Compound  Symmetry  Case  Method  Remark  Volume per atom [A^3/atom]  observed
21R-carborundum  R3m, no. 160  -  GFN1-xTB (tight binding)  -  11.3  SiC (P3m1): volume = 10.34 Å³/atom (diffraction)
LiCo3O6  C2/m  -2% biaxial strain in the (001) plane  PBEsol  -  9.4  -
CuF2  Pbca  +0.5% uniaxial strain along [100]  r²SCAN+D3(BJ)  -  10.8  unstrained CuF2 (P21/c): volume = 11.45 Å³/atom (diffraction)
Cd-Ga compound Cd5Ga3  Pmmm, no. 47  -  PBEsol  -  20.0  -
LiBS2 (lithium metathioborate)  R3m, no. 160  under an applied pressure of 8 GPa  SevenNet-l3i5 (machine-learned potential)  -  13.3  -
ordered Hf0.5Ti0.5O2  I-4m2, no. 119  under an applied pressure of 10 GPa  PET-OMAD-S+D3(BJ) (machine-learned potential)  -  11.8  -
In2PBi  R3m, no. 160  -  PBEsol  -  31.3  -
NiAs-type titanium(II) sulfide  -  -  PBE  -  14.9  volume = 15.18 Å³/atom (diffraction)
Ge2HfSiO6  P4/mmm, no. 123  -  PBE  -  11.8  -
titanium niobium carbide (TiNbC2)  R-3m, no. 166  -  PBEsol  -  10.5  -
AuSbS2  P3m1, no. 156  under an applied pressure of 1 GPa  PBE  -  26.3  -
Ga3SbN4  P-43m, no. 215  -  GFN1-xTB (tight binding)  -  13.6  -
ordered Sn0.2Ge0.8S0.2Se0.8  C2/m, no. 12  +0.5% (001) biaxial strain  rev-vdW-DF2  -  23.8  -
ordered ZnS0.5Se0.5  P-4m2, no. 115  +1% (001) biaxial strain  CHGNet 0.3.0+D3(BJ) (machine-learned potential)  -  21.0  -
TiO2 (titania)  Pnma, no. 62  -  Buckingham (force field)  doubtful: it relaxed to a cell whose proportions differ from the given one's by over 8%  17.2  TiO2 (P42/mnm): volume = 10.41 Å³/atom (diffraction)
ordered FeGe0.5Si0.5  P-6m2, no. 187  +3% (0001) biaxial strain  MACE-MPA-0 (machine-learned potential)  -  14.1  -
lanthanum scandium nickel oxide (LaScNiO4)  I4mm, no. 107  under an applied pressure of 6 GPa  PBEsol  -  11.2  -
Ca2TiSiO6  P4/mmm, no. 123  under uniaxial strain of -0.75% in the [001] direction  MACE-MPA-0 (machine-learned potential)  -  10.5  unstrained Ca2TiSiO6 (Fm-3m): volume = 10.17 Å³/atom (diffraction)
B2 caesium chloride  -  under an applied pressure of 0.5 GPa  PBEsol  -  32.9  CsCl (Pm-3m) at ambient pressure: volume = 35.04 Å³/atom (diffraction)
Sn5ZnP2BiAs  Amm2, no. 38  -  PBE  -  28.6  -
Nb-W-Mo compound NbW2Mo  Pm, no. 6  under an applied pressure of 2 GPa  r²SCAN  -  16.2  -
ZnO (zinc(II) oxide)  -  +3% (11-20) biaxial strain  rigid-ion Morse (force field)  -  11.9  unstrained ZnO (P63mc): volume = 11.90 Å³/atom (293 K, diffraction)
Cs2TiCl6  Fm-3m  at 6 GPa  PW91  -  24.8  Cs2TiCl6 (Fm-3m) at ambient pressure: volume = 29.64 Å³/atom (diffraction)
Rb2AgInCl6 double perovskite  Fm-3m  -  PBEsol  -  27.4  -
Zr4CN3  Pm-3m  -  PBEsol  -  12.0  -
ordered TaW0.25Mo0.75N2  C2/m, no. 12  +1.5% (010) biaxial strain  r²SCAN  -  10.6  -
ordered Ca0.5Sr0.5TiO3  Amm2, no. 38  -  PBE  -  11.9  -
bismuth manganese scandium oxide (BiMn2ScO6)  R3, no. 146  -  CHGNet 0.3.0 (machine-learned potential)  -  12.3  -
MnOsPtGa  R3m  +4.5% uniaxial strain along [0001]  PBE  -  14.6  -
Ge3C  P3m1, no. 156  -  GFN1-xTB (tight binding)  -  18.4  -
Cu-Pt compound CuPt7  Fm-3m, no. 225  -  GFN1-xTB (tight binding)  -  16.8  volume = 14.77 Å³/atom (diffraction)
rock-salt SnTe  Fm-3m  -  PET-OMAD-S (machine-learned potential)  -  31.0  volume = 31.11 Å³/atom (diffraction)